Calculated properties

| crystal | symmetry | method | calculated min. direct gap [eV] | expt. |
|---|---|---|---|---|
| BaZrO3 | R-3 | HSE06 hybrid DFT | 5.99 | BaZrO3 (cubic perovskite, Pm-3m): smallest direct gap = 4.86 eV (UV-visible transmittance) |